Calculated properties

formula & symmetry & system & lab value & method & remark & result \\
\hline
AgNa2AsS4 & Pmn21 & - & - & DFT (r2SCAN) & - & volume per atom 24.8 Å³/atom \\
cubic ZrPt$_7$ & Fm$\bar{3}$m & -3% [111] uniaxial strain & - & DFT (r2SCAN) & - & cell parameter a 7.955 Å; theoretical density 19.24 g/cc; mean nearest-neighbour distance 2.774 Å; min. Pt–1NN distance 2.774 Å; largest Pt–ligand distance in the first coordination shell 2.851 Å; avg. transverse strain ε$_T$ 1.106 % \\
orthorhombic GaAl$_5$As$_6$ & Pmm2 & under biaxial strain of +2.4% in the (001) plane & - & DFT (PBEsol) & - & largest Al–ligand distance in the first coordination shell 2.482 Å; lattice strain perpendicular to the (001) planes -2.472 % \\
trigonal Mn$_3$Co$_5$Pd$_2$ & P3m1 & - & - & mTASK & - & calculated band gap 0.00 eV \\
tetragonal Ta$_2$Ir$_5$RuGe$_4$ & I4/mmm & - & - & PET-MAD-S 1.6 (machine-learned potential) & - & volume per atom 14.7 Å³/atom \\
zinc-blende InSb & F-43m & +0.8% biaxial strain in the (110) plane & - & hybrid DFT (HSE06) & doubtful: the k-mesh, or the interpolation on it, may be too coarse & energy difference ΔE with respect to the unstrained lattice 1.742 meV/atom; mean in-plane stress σ$_∥$ (positive = tensile) 1.057 GPa \\
monoclinic Fe$_4$PtPd$_3$ & C2/m & - & - & v2-sregTM & - & density of states within about 0.2 eV of the Fermi energy 0.605 states/eV per atom; near-E$_F$ spin polarization -52.51 %; largest local spin magnetic moment μ$_{spin}$ 2.971 μB \\
rhombohedral PdCu$_2$Li$_2$ & R$\bar{3}$m & constrained to the PdCu$_2$Zn$_2$ lattice & - & HSE03 & - & calculated band gap 0.00 eV \\
rhombohedral Pd$_3$TeSe$_5$ & R3 & - & - & r²SCAN-L & - & ΔH$_f$ -0.29 eV per atom \\
CaIrO3-type Ga2O3 & Cmcm & - & Ga2O3 (C2/m): volume = 10.44 Å³/atom (273 K, diffraction) & MACE-MPA-0 (machine-learned potential) & - & volume per atom 9.6 Å³/atom \\
monoclinic Ga$_2$BiO$_5$ & C2/c & - & - & DFT (r2SCAN) & - & average of the 6 shortest interatomic distances from the Ga site 2.024 Å \\
orthorhombic Ca$_2$Pt$_2$Hg & Immm & constrained to the Ca$_2$Pt$_2$Zn lattice & - & DFT (PBEsol) & - & Debye characteristic temperature from elastic data 210.2 K \\
monoclinic Cd$_2$Pb$_2$Sb$_3$P & C2 & - & - & TM & doubtful: it includes the strain energy of another functional's geometry & ΔH$_f$ 0.21 eV per atom \\
La4GeAsSe2 & Cmmm & - & - & vdW-DF-cx & doubtful: it includes the strain energy of another functional's geometry & energy relative to the ordered P2/m structure 4.512 meV/atom \\
tetragonal Na$_3$AlF$_6$ (sodium aluminum hexafluoride) & I4/mmm & at 5 GPa & - & DFT (LDA) & - & calculated band gap 5.37 eV \\
orthorhombic MgFeIr & Imma & uudd state & - & BEEF-vdW & - & calculated band gap 0.00 eV \\